Simulation summary

formula & space group & functional & volume [Å³/atom] & measured \\
\hline
rhombohedral LaCaH$_5$ & R$\bar{3}$m, #166 & DFT-r2SCAN & 12 & - \\
CsRbCoH5 & P21/m & DFT-r2SCAN & 17 & - \\
hexagonal RuTc$_2$C & P6$_3$/mmc, #194 & DFT-r2SCAN & 12 & - \\
hexagonal Al$_2$IrMg$_6$ & P$\bar{6}$2m, #189 & DFT-r2SCAN & 19 & - \\
Cs2PdBr6 & P-3m1 & r2SCAN+rVV10 & 33 & - \\
SrNiSi3 & I4mm & DFT-r2SCAN & 17 & - \\
β-In$_2$Se$_3$ & R$\bar{3}$m, #166 & r2SCAN+rVV10 & 25 & volume 27.85 Å³/atom (diffraction) \\
monoclinic TaHg$_4$Cl$_6$ & C2/m, #12 & r2SCAN+rVV10 & 25 & - \\